Calculated properties

wurtzite CuI, [0001] axis strained uniaxially by +1%
functional: PBE
remark: doubtful
average electronic part of the relative permittivity: 6.181
mean long-wavelength refractive index: 2.486
lab value: unstrained CuI (F-43m): refractive index 2.321 (at 632.8 nm); unstrained CuI (zincblende, F-43m): electronic permittivity 5.5

2H-Au
functional: r²SCAN
atomic volume: 18 Å³ per atom
lab value: volume 17.77 Å³/atom (diffraction)

ordered NaMg0.5Cd0.5 [P63/mmc]
functional: PET-MAD-S 1.6 (machine-learned potential)
E_f: 0.0 eV/atom

rock-salt HfN [Fm-3m]
functional: LDA
DOS near EF (about ±0.2 eV): 0.285 states/eV per atom
⟨vF⟩: 11.53 10⁵ m/s
arithmetic mean of the Voigt and Reuss shear moduli: 179.0 GPa
Young's modulus E in the Hill approximation: 449.2 GPa
second-order elastic constant C11: 681.0 GPa
second-order elastic constant C12: 117.4 GPa
lab value: shear modulus 202 GPa (cubic), Young's modulus 464 GPa (NaCl type), C11 679 GPa (295 K, neutron scattering), C12 119 GPa (295 K, neutron scattering)

ordered Ga0.75Al0.25N [Cm]
functional: r²SCAN
cell length a: 11.65 Å
cell parameter along the b axis: 3.164 Å
lattice parameter c: 5.477 Å
ρ: 5.449 g/cm^3
average nearest-neighbor distance: 1.918 Å
lattice angle β of the conventional cell: 118.0 °

KLaSn2O6 [P4/mmm], +1% biaxial strain in the (110) plane
functional: LDA
strain energy: 2.372 meV atom⁻¹
mean in-plane stress σ∥ (positive = tensile): 3.121 GPa

Cu15Al4 [P4/mmm]
functional: PET-OMat-S (machine-learned potential)
atomic volume: 13 Å³ per atom

ordered PbSe0.25S0.25Te0.5 [P2/m]
functional: PBE
remark: doubtful: it includes the strain energy of another functional's geometry
E_f: -0.5 eV/atom

MgSc2S4 [Fd-3m], started as I-42d
functional: LDA
atomic volume: 21 Å³ per atom
lab value: volume 21.43 Å³/atom (diffraction)

AlN
functional: GW (G₀W₀@PBE)
theoretical smallest valence-to-conduction band gap at the same k-point: 5.796 eV
lab value: band gap 6.2 eV (adamantine, 300 K)

GaAlBAs3 [P3m1], (0001)-plane biaxial strain: -0.8%
functional: GW (G₀W₀@PBE)
theoretical band-gap energy: 0.8 eV

ordered LiTa0.5Nb0.5O3 [Pmm2]
functional: SevenNet-l3i5 (machine-learned potential)
arithmetic mean of the Voigt and Reuss shear moduli: 56.83 GPa
Young's modulus E in the Hill approximation: 146.7 GPa